Simulation summary

When Sr3HfTiO7 (space group I4mm) (+2% biaxial strain in the (110) plane) is calculated with HSE06, the computed minimum direct band gap is 3.576 eV.
We ran PET-OMat-S (machine-learned potential) on Mg2CeLa (space group Fm-3m) (-0.5% biaxial strain in the (001) plane) and found that its strain energy E_s is 0.120 meV per atom and its half-trace of the in-plane stress tensor (compression negative) is -0.126 GPa.
We ran PBE on ScGaO3 (space group R32) and found that its average electron effective mass is 0.46 m_e.
We ran r2SCAN on Nb4AlN5 (space group C2/m) and found that its density of electronic states g(E) within roughly 0.2 eV on either side of the Fermi level is 0.331 states/eV per atom.
We ran PET-OMat-S (machine-learned potential) on Fe2CoNi (space group P4/mmm) (+1.5% shear strain between [001] and [100]) and found that its strain energy E_s is 0.828 meV per atom and its τ is 1.533 GPa.
We ran PET-MAD-S 1.6 (machine-learned potential) on TiMoRu3Co3 (space group P4mm) and found that its volume per atom is 12.7 Å^3/atom.
When cotunnite (PbCl2) (space group Pnma) (+4.5% biaxial strain in the (001) plane) is calculated with r2SCAN (remark: doubtful), the average electron effective mass is 0.95 m_e.
We ran PBE+D3(BJ) on SnGeSSe3 (space group Pm) (+1.6% biaxial strain in the (001) plane) and found that its volume per atom is 23.2 Å^3/atom.
When MnFe3 (space group Pm-3m) is calculated with r2SCAN (remark: doubtful), the density of electronic states g(E) within roughly 0.2 eV on either side of the Fermi level is 1.475 states/eV per atom and the mean Fermi speed is 2.918 10⁵ m/s.
When Co2PtNi5 (space group P4/mmm) is calculated with PBE (remark: doubtful: it includes the strain energy of another functional's geometry), the formation energy is 0.00 eV per atom.
When Mo6PtAl (space group Pm-3) (-2% uniaxial strain along [001]) is calculated with PBEsol, the volume per atom is 14.9 Å^3/atom.
We ran r2SCAN on HfWS2Se2 (space group P3m1) (at 2 GPa) and found that its density of electronic states g(E) within roughly 0.4 eV on either side of the Fermi level is 0.135 states/eV per atom.
We ran SevenNet-l3i5 (machine-learned potential) on LiBiS3 (space group R-3c) (remark: doubtful: it relaxed to a cell whose proportions differ from the given one's by over 8%; without LO-TO splitting) and found that its highest-frequency Γ mode without LO–TO splitting is 393 cm⁻¹.
When rock-salt zinc telluride is calculated with PBEsol, the formation energy is -0.16 eV per atom. In experiments on ZnTe (F-43m), the formation enthalpy is -120 kJ/mol (298 K, thermochemical tables).
When Fe3Co2 (space group Fmmm) (+0.75% biaxial strain in the (001) plane) is calculated with EAM (force field), the strain energy E_s is 1.371 meV per atom and the half-trace of the in-plane stress tensor (compression negative) is 2.511 GPa.
We ran r2SCAN on La4CuFeO8 (space group Cmmm) and found that its maximum site-projected spin moment is 3.490 Bohr magnetons.
When Hf2N2S (space group P6_3/mmc) is calculated with PET-OMat-S (machine-learned potential), the frequency of the lowest Γ-point optical mode (negative values denote imaginary frequencies) is 52.45 cm⁻¹.
When TaSiC2 (space group P6_3mc) (+2.25% biaxial strain in the (0001) plane) is calculated with r2SCAN, the density of electronic states g(E) within roughly 0.2 eV on either side of the Fermi level is 0.315 states/eV per atom.
When BaSrRu2O6 (space group Amm2) is calculated with PBEsol, the formation energy is -1.82 eV per atom.
When Sn4Hf3GeN8 (space group Pm) (+1% biaxial strain in the (100) plane, other dimensions held) is calculated with PET-OMat-S (machine-learned potential), the strain energy E_s is 1.712 meV per atom and the half-trace of the in-plane stress tensor (compression negative) is 1.588 GPa.
When TiGe3O8 (space group C2/m) is calculated with LAK (remark: doubtful: it includes the strain energy of another functional's geometry), the formation energy is -2.23 eV per atom.
We ran PBEsol on ScAlN2 (space group P4/mmm) (+2% uniaxial strain along [100]) and found that its volume per atom is 10.1 Å^3/atom.
We ran MS2 on Li6MgI8 (space group Fm-3m) and found that its formation energy is -1.33 eV per atom.
When HfReS2Se2 (space group P-6m2) is calculated with PBE (remark: doubtful: it includes the strain energy of another functional's geometry), the formation energy is -0.68 eV per atom.
When LaNbO4 (lanthanum niobate) (space group P-4m2) is calculated with AM05, the volume per atom is 12.4 Å^3/atom. In the lab, LaNbO4 (C2/c) shows a volume of 13.95 Å³/atom (diffraction).
We ran PBEsol on KLaTi2O6 (space group Pmm2) (+5.4% shear strain between [001] and [010]) (remark: doubtful) and found that its directionally averaged hole effective mass (harmonic mean) is 1.395 m_e.
When WMo3Se8 (space group Pmm2) (-0.75% biaxial strain in the (010) plane) is calculated with optB88-vdW (remark: doubtful), the average electron effective mass is 0.86 m_e.
When ordered In0.5Ga0.5N (space group I-42d) is calculated with r²SCAN+D3(BJ)-ATM+SOC (remark: doubtful: it includes the strain energy of another functional's geometry), the formation energy is -0.37 eV per atom.
We ran PBE on Na6Cl5Br (space group Cmmm) (-1.5% biaxial strain in the (010) plane) and found that its computed minimum direct band gap is 4.876 eV.
When In3AlP2As2 (space group Cm) (+4.5% biaxial strain in the (100) plane, other dimensions held) is calculated with HSE06@PBE, the computed energy band gap is 0.52 eV.
We ran r²SCAN+rVV10 on 6R-tantalum disulfide (started as R3m (form 2)) (remark: doubtful: it includes the strain energy of another functional's geometry) and found that its total energy per atom referenced to the 2H (trigonal prismatic) polymorph is 0.98 meV per atom.
We ran PET-OMAD-S (machine-learned potential) on Ta2VMoC2 (space group P3m1) and found that its volume per atom is 12.5 Å^3/atom.